Computed values

| compound | symmetry | system | experiment | functional | remark | result |
|---|---|---|---|---|---|---|
| Ge2Ga2Te5 | P-3m1 | -0.8% biaxial strain in the (0001) plane | - | PBEsol | doubtful | density of states within about 0.2 eV of the Fermi level 0.386 states/eV per atom |
| orthorhombic BiP3Se2Te4 | Imm2, #44 | at 4 GPa | - | vdW-DF-C09 | - | density of states within about 0.2 eV of the Fermi level 0.521 states/eV per atom |
| orthorhombic Ag2CuPb | Pmn2_1, #31 | constrained to the Ag2CuSn lattice | - | PBE+D3 | - | density of states within about 0.2 eV of the Fermi level 0.263 states/eV per atom |
| SiGe | P63/mmc | - | - | rSCAN | - | density of states within about 0.2 eV of the Fermi level 0.342 states/eV per atom; mean Fermi velocity 11.58 10⁵ m/s; energy relative to the R-3m structure 460.2 meV/atom |
| cubic MnPt | Pm-3m, #221 | - | MnPt (P4/mmm): ordered moment = 4.3 μB (powder, for Mn, 295 K, neutron diffraction) | PBE | not the ground state | density of states within about 0.2 eV of the Fermi level 0.555 states/eV per atom; mean Fermi velocity 6.253 10⁵ m/s; spin polarisation near the Fermi level -36.81 %; largest spin moment on one atom 3.821 μB |
| fluorite-type CrH2 | - | - | - | r2SCAN | not the ground state | density of states within about 0.2 eV of the Fermi level 0.254 states/eV per atom; mean Fermi velocity 5.069 10⁵ m/s; spin polarisation near the Fermi level 31.42 %; largest spin moment on one atom 2.290 μB |
| Al2PAs | R-3m | - | - | PBE+SOC | - | density of states within about 0.2 eV of the Fermi level 0.323 states/eV per atom; mean Fermi velocity 7.064 10⁵ m/s |
| TaP | P-6m2 | -1.2% biaxial strain in the (0001) plane | - | r2SCAN | - | density of states within about 0.2 eV of the Fermi level 0.130 states/eV per atom; energy relative to the unstrained cell 4.837 meV/atom; mean in-plane stress, positive in tension -4.034 GPa |